zircon TbVO4: calculated and measured properties

Volume. Calculations give 13.77 Å³/atom with DFT-PBE, 13.51 Å³/atom with rev-vdW-DF2, 14.35 Å³/atom with vdW-DF2, 12.89 Å³/atom with DFT (LDA), 13.07 Å³/atom with HSEsol, 13.37 Å³/atom with PBEsol, at 300 K with vibrations, on the crystal relaxed again in that, 13.41 Å³/atom with hybrid DFT (HSE06), 13.4 Å³/atom with PBE0, 13.32 Å³/atom with MS2, 13.28 Å³/atom with DFT-PBEsol, 13.91 Å³/atom with PET-OMat-S (machine-learned potential), 13.34 Å³/atom with AM05, 14.19 Å³/atom with RPBE and 13.43 Å³/atom with DFT (r2SCAN). In the lab it is 13.44 Å³/atom (diffraction).

Bulk modulus. Calculations give 142 GPa with LAK, 149 GPa with HSE06+D3, 139 GPa with PBE0, 149 GPa with HSEsol, 136 GPa with rev-vdW-DF2, 140 GPa with DFT-PBEsol, 138 GPa with hybrid DFT (HSE06), 155 GPa with DFT (LDA), 135 GPa with PBE+D3, 127 GPa with DFT-PBE, 117 GPa with revPBE, 138 GPa with optB86b-vdW, 143 GPa with DFT (r2SCAN) and 148 GPa with r2SCAN+rVV10. Measurements give 122 GPa (zircon, powder, 300 K, high-pressure synchrotron XRD).

Lattice constant a. Calculations give 7.142 Å with MS2, 7.228 Å with DFT-PBE, 7.13 Å with r2SCAN+rVV10, 7.067 Å with DFT (LDA), 7.161 Å with hybrid DFT (HSE06), 7.141 Å with DFT-PBEsol, 7.155 Å with DFT (r2SCAN), 7.251 Å with BEEF-vdW, 7.14 Å with r2SCANh, 7.183 Å with optB88-vdW, 7.138 Å with r2SCAN+D4, 7.287 Å with revPBE, 7.159 Å with PBE0 and 7.099 Å with HSEsol. Measurements give 7.177 Å (diffraction), 7.15 Å (diffraction) and 7.177 Å (powder).

Lattice constant c. Calculations give 6.277 Å with vdW-DF-cx, 6.299 Å with optB86b-vdW, 6.195 Å with DFT (LDA), 6.361 Å with BEEF-vdW, 6.291 Å with DFT (r2SCAN), 6.295 Å with vdW-DF3-opt2, 6.327 Å with DFT-PBE, 6.373 Å with rVV10, 6.276 Å with hybrid DFT (HSE06), 6.32 Å with revPBE+D3, 6.278 Å with r2SCANh, 6.276 Å with PBE0, 6.362 Å with revPBE and 6.252 Å with DFT-PBEsol. Experiment gives 6.324 Å (zircon), 6.317 Å (zircon, powder x-ray diffraction) and 6.331 Å (tetragonal zircon, diffraction).

C12. Calculations give 43 GPa with DFT-PBE, 48 GPa with optB88-vdW, 45.4 GPa with hybrid DFT (HSE06), 46.9 GPa with PBE+D3, 50.5 GPa with HSEsol, 45.7 GPa with PBE0, 48.9 GPa with optB86b-vdW, 51.9 GPa with r2SCAN+rVV10, 57 GPa with DFT (LDA), 48.9 GPa with DFT (r2SCAN), 49.6 GPa with DFT-PBEsol, 46 GPa with AM05, 39.8 GPa with BEEF-vdW and 46 GPa with revTPSS. Experiment gives 55 GPa.

C11. Calculations give 274 GPa with HSE06+D3, 198 GPa with RPBE, 215 GPa with BLYP, 252 GPa with LAK, 254 GPa with DFT-PBEsol, 253 GPa with optB86b-vdW, 260 GPa with DFT (r2SCAN), 248 GPa with hybrid DFT (HSE06), 244 GPa with revPBE+D3, 266 GPa with r2SCANh, 282 GPa with DFT (LDA), 227 GPa with DFT-PBE, 250 GPa with PBE0 and 267 GPa with r2SCAN+D4. In the lab it is 240 GPa.

C66. Calculations give 16.4 GPa with r2SCAN+D4, 17.2 GPa with DFT-PBE, 17.7 GPa with PBE0, 17.6 GPa with AM05, 17.8 GPa with hybrid DFT (HSE06), 15.6 GPa with DFT (LDA), 17.8 GPa with revPBE, 16.1 GPa with HSE06+D3, 16 GPa with rev-vdW-DF2, 16.8 GPa with DFT (r2SCAN), 16 GPa with DFT-PBEsol, 16.9 GPa with r2SCANh, 17.1 GPa with MS2 and 17.5 GPa with vdW-DF2. Measurements give 13.1 GPa.

Highest zone-center phonon (calculated without LO-TO splitting). Calculations give 915 cm⁻¹ with DFT (r2SCAN). In the lab it is 885 cm⁻¹ (Raman) and 882 cm⁻¹ (Raman).